Calculated properties

## YTaO4 [I-4m2]
GGA-PBEsol results
calculated energy gap: 2.5 eV
experimental value: YTaO4 (P2/c): optical gap = 5.1 eV (at an unstated temperature, from absorption and luminescence, on a powder)

## CoPdNi2 [P2/m, #10]
GGA-PBEsol results
calculated energy gap: 0.0 eV